{"compound": "layered Li2MnO3", "space_group": "C2/m", "method": "r2SCAN+U", "enthalpy of formation [eV per atom]": -2.20, "experimental value": "formation enthalpy -1230 kJ/mol (powder, quoted experimental value)"}
{"compound": "Be7SiN6", "space_group": "Pc", "method": "DFT (r2SCAN)", "enthalpy of formation [eV per atom]": -1.23}
{"compound": "BaPdAl intermetallic", "space_group": "P213", "method": "DFT (r2SCAN)", "enthalpy of formation [eV per atom]": -0.64}
{"compound": "yttrium nickel boride (YNiB2)", "space_group": "Pnma", "method": "DFT (r2SCAN)", "enthalpy of formation [eV per atom]": -0.49}